LaGaBi2 (P6/mmm): theory against experiment

Lattice constant a. Calculations give 13.69 Å with r²SCAN. In the lab it is 13.548 Å (295 K, diffraction).

Lattice constant c. Calculations give 4.388 Å with r²SCAN. Measurements give 4.394 Å (295 K, diffraction).

Volume. Calculations give 29.22 Å³/atom with r²SCAN+rVV10, 30.35 Å³/atom with MACE-MPA-0 (machine-learned potential), 28.59 Å³/atom with PBEsol and 29.66 Å³/atom with r²SCAN. In the lab it is 29.10 Å³/atom (295 K, diffraction).